{"formula": "cubic CoCuNiTi", "sg": "F4̄3m, cubic", "xc": "DFT-HSE06", "remark": "doubtful: a missing or small moment may come from starting with too little spin, or none", "formation energy [eV/atom]": 0.14}
{"formula": "monoclinic Hf₃SSe₃Te₂", "sg": "Cm, monoclinic", "xc": "r2SCAN+D3(BJ)", "shortest distance from S to its first shell of neighbours [Å]": 2.521, "longest distance from S to its first shell of neighbours [Å]": 2.531}
{"formula": "tetragonal H₄IInNa₂O₄", "sg": "P4/nmm, tetragonal", "xc": "GAM", "calculated band gap [eV]": 2.87}
{"formula": "orthorhombic AgCu₃Sn₄Zr₂", "sg": "C222, orthorhombic", "xc": "DFT-PBEsol", "volume [Å³/atom]": 19.2}
{"formula": "cubic Ni₂O₇Sc₂", "sg": "Fd3̄m, cubic", "xc": "PET-OMAD-S (machine-learned potential)", "bulk modulus [GPa]": 220}
{"formula": "rhombohedral Mg₂S₂Te₃Zn₃", "sg": "R3m, rhombohedral", "xc": "r2SCAN+rVV10", "calculated band gap [eV]": 1.09}
{"formula": "cubic B₁₂Zr", "sg": "Fm3̄m, cubic", "xc": "DFT-HSE06", "formation energy [eV/atom]": -0.22}
{"formula": "trigonal Bi₂Zn₃", "sg": "P3̄m1, trigonal", "xc": "DFT (LDA)", "density of states within about 0.2 eV of the Fermi level [states/eV per atom]": 0.353}
{"formula": "CdSeSnTe", "case": "freestanding sheet, biaxial strain ε∥ = +2%", "xc": "DFT-r2SCAN", "remark": "doubtful", "ionization energy [eV]": 5.26}
{"formula": "tetragonal LuNOV", "sg": "P4/mmm, tetragonal", "case": "biaxially strained by +1.5% in the (001) plane", "xc": "DFT-PBEsol", "calculated band gap [eV]": 0.19}
{"formula": "monoclinic AgFO₂Se", "sg": "P2₁/m, monoclinic", "xc": "DFT-HSE06", "volume [Å³/atom]": 16.9}
{"formula": "V3N", "sg": "P-6m2", "xc": "DFT-PBEsol", "density [g/cm³]": 6.242, "mean distance to the nearest neighbour [Å]": 2.180, "lattice constant a [Å]": 2.671, "lattice constant c [Å]": 7.183, "mean distance from the V site to its first shell of neighbours [Å]": 2.483, "experiment": "V3N (phase not stated): density 5.987 g/cm³ (X-ray density)"}
{"formula": "orthorhombic CSiW₃", "sg": "Cmcm, orthorhombic", "xc": "r2SCAN-L", "remark": "doubtful: it includes the strain energy of another functional's geometry", "formation energy [eV/atom]": 0.07}
{"formula": "FeCl2F6", "sg": "R-3", "case": "at 3 GPa", "xc": "r2SCAN+D3(BJ)", "change in volume [%]": -9.745}
{"formula": "tetragonal Br₂Cl₂CuInTl", "sg": "I4mm, tetragonal", "xc": "SG4", "density of states within about 0.4 eV of the Fermi level [states/eV per atom]": 0.425}
{"formula": "rock salt BaS", "sg": "Fm3̄m, cubic", "case": "biaxially strained by +1.6% in the (111) plane", "xc": "mBEEF", "calculated band gap [eV]": 2.96, "experiment": "unstrained BaS (Fm-3m): band gap 4.0 eV"}
{"formula": "trigonal Se₈Sn₃V", "sg": "P3̄m1, trigonal", "xc": "r2SCAN+SOC", "calculated band gap [eV]": 0.00}
{"formula": "In2GaPBi2", "sg": "I-4m2", "xc": "DFT (LDA)", "volume [Å³/atom]": 30.4}
{"formula": "monoclinic FeNbO₄", "sg": "P2/c, monoclinic", "case": "biaxially strained by +1% in the (001) plane", "xc": "MACE-MPA-0 (machine-learned potential)", "volume [Å³/atom]": 11.5, "experiment": "unstrained FeNbO4 (P2/c): volume 10.82 Å³/atom (diffraction)"}
{"formula": "tetragonal PTa", "sg": "I4₁md, tetragonal", "case": "uniaxially strained by +0.8% along [110]", "xc": "OFR2", "volume [Å³/atom]": 15.7}
{"formula": "rhombohedral Au₃KRb₂Sb₂", "sg": "R3̄m, rhombohedral", "xc": "DFT-PBEsol", "volume [Å³/atom]": 31.5}
{"formula": "CoNiGa2", "sg": "P4/mmm", "case": "P4/mmm order with 33% unlike pairs", "xc": "DFT-HSE06", "remark": "doubtful: the cells may be in different spin or electronic states, so their differences needn't come from the stated change", "density of states within about 0.4 eV of the Fermi level [states/eV per atom]": 0.221}
{"formula": "monoclinic Hg₂MgS₃", "sg": "Cm, monoclinic", "xc": "DFT (LDA)", "remark": "doubtful: it includes the strain energy of another functional's geometry", "energy relative to the Imm2 order [meV/atom]": 1.574}
{"formula": "monoclinic BaPd₂S₄", "sg": "P2₁/m, monoclinic", "xc": "DFT-r2SCAN", "volume [Å³/atom]": 22.4}